First-principles data

MoWPt6Ge8 (R3)
functional: r2SCAN
density: 13.40 g/cm³
mean distance to the nearest neighbour: 2.581 Å
lattice constant a: 7.187 Å
lattice constant c: 16.88 Å
mean distance from the Pt site to its 13 nearest neighbours: 2.892 Å

rock-salt GaN, -0.75% (110) biaxial strain
functional: HSE06
calculated band gap: 1.95 eV
experiment: unstrained GaN (phase not stated): band gap 3.5 eV (direct, at low temperature)

Pt3Se4Te2 (Cm)
functional: LDA
remark: doubtful: it includes the strain energy of another functional's geometry
formation energy: -0.31 eV/atom

Eu2Zn2GeSn (P-6m2)
functional: PET-OMat-S (machine-learned potential)
lowest optical phonon at the zone centre (negative if imaginary): -42.76 cm⁻¹

TlAlPo2 (I4/mcm), +4.5% (001) biaxial strain, out-of-plane dimension fixed
functional: HSEsol
onset of strong absorption (10 per μm): 1.811 eV
reflectance at 589 nm: 35.66 %
refractive index at 589 nm: 3.839
extinction coefficient at 589 nm: 0.672
refractive index at 193 nm: 1.300
extinction coefficient at 193 nm: 2.237

AgAlTe2 (Pmn2_1)
functional: r2SCAN
volume: 31.0 Å³/atom
experiment: AgAlTe2 (I-42d): volume 29.31 Å³/atom (diffraction)

MgTa5O12 (C2), lattice fixed to that of MgV5O12
functional: r2SCAN+D3(BJ)-ATM
density of states within about 0.4 eV of the Fermi level: 0.151 states/eV per atom

SiI3At (Pmn2_1), at p = 4 GPa
functional: rev-vdW-DF2
volume: 33.9 Å³/atom

LaCo4Si (Cmmm)
functional: PBEsol
density: 8.149 g/cm³
mean distance to the nearest neighbour: 2.463 Å
lattice constant a: 5.054 Å
lattice constant b: 8.214 Å
lattice constant c: 3.954 Å
mean distance from the Co site to its first shell of neighbours: 2.560 Å

LuRu2BP (Cmcm)
functional: r2SCAN
volume: 14.6 Å³/atom

SiSe2 (P-3m1)
functional: rVV10
elastic constant C33: 36.02 GPa
elastic constant C44: 9.31 GPa
Poisson's ratio (Hill average): 0.247

Cu9InSn2 (P-6m2)
functional: PBEsol
formation energy: 0.28 eV/atom

CeN (Fm-3m), -1% biaxial strain in the (111) plane
functional: MACE-MPA-0 (machine-learned potential)
volume: 15.9 Å³/atom
experiment: unstrained CeN (Fm-3m): volume 15.73 Å³/atom (diffraction)

W2Co3PtNi2 (Pmm2), -1.5% uniaxial deformation along [001]
functional: N12
calculated band gap: 0.00 eV

Mg4ZnS5 (R3m), uniaxial strain ∥ [11-20]: +1.5%, transverse dimensions constant
functional: AK13
mean electron effective mass: 0.46 m_e

Ru2PdNi3GeSi2 (Ama2), at p = 1.5 GPa
functional: PBEsol
calculated band gap: 0.00 eV